* M'-type YTaO₄, neutral lithium interstitial defect, 24-atom host supercell, chemical potentials taken from the elemental phases: PBE defect formation enthalpy ΔHf 0.97 eV
* Sn2BrI3 [P3m1], neutral Sn vacancy (next to 6 I), 24-atom cell: r2SCAN+rVV10 largest local spin magnetic moment μ_spin 0.142 μ_B
* Ge2SiN4 [I-42d], C substituting for N, 1 in 16: PBE+D3 (remark: doubtful) calculated largest energy gap near the Fermi level 1.109 eV
* monoclinic Co₅Pt(001) surface [P2/m], d_slab = 12.2 Å: PBEsol D(E) averaged from about 0.2 eV below to about 0.2 eV above EF 1.075 states/eV per atom, spin polarization near EF -68.32 %, largest local spin magnetic moment μ_spin 1.932 μ_B
* monoclinic ordered Hg₀.₂₅Zn₀.₇₅Te₀.₂₅Se₀.₇₅ [Cm]: revPBE (remark: doubtful: it includes the strain energy of another functional's geometry) mixing energy relative to HgZn₃Se₄ and HgZn₃Te₄ in the Cm structure 15.20 meV atom⁻¹
* CaMgNi4 [F-43m], neutral B interstitial, 24-atom cell, from the pure elements: PBE (remark: doubtful: it includes the strain energy of another functional's geometry) defect formation enthalpy ΔHf 1.30 eV
* SnSe2 [I-42d]: PBE V/N 34.6 A^3/atom [expt.: SnSe2 (P-3m1): volume 25.73 Å³/atom (diffraction)]
* B2 LiPd: r2SCAN (remark: doubtful: it includes the strain energy of another functional's geometry) ΔHf -0.39 eV atom⁻¹
* Cu: PBEsol V/N 11.3 A^3/atom [expt.: volume 11.81 Å³/atom (diffraction)]
* triclinic ordered Sn₀.₂₅Ge₀.₅Si₀.₂₅O₂ [P1̄]: rigid-ion Morse (force field) Hill-averaged shear modulus GH 143.9 GPa, VRH Young's modulus 366.5 GPa
* Sr2ZrTiO6 [I4/m], (100) surface, 11.4 Å film: r2SCAN ionisation energy 6.35 eV
* rhombohedral B₂AsSb(112̄0) surface [R3m], d_slab = 5.3 Å: PBEsol surface energy per unit area 1.37 J/m²
* rhombohedral Al₂NP(112̄0) surface [R3m], d_slab = 6.9 Å: PBEsol mean nearest-neighbor separation 1.972 Å, slab thickness d between the centres of the outermost atoms 6.323 Å, shortest nearest-neighbor distance 1.821 Å
* LiAl₃, (111)-cut slab, thickness: approx. 12 Å: r2SCAN+D4 work function Φ 4.03 eV
* tetragonal LiBeAs(100) surface [P4/nmm], d_slab = 7.5 Å: LDA calculated minimum direct band gap 1.503 eV
* rhombohedral CdCl₂ [R3̄m], nanosheet, N = 4 layers: r2SCAN+D3(BJ) ionisation energy 8.34 eV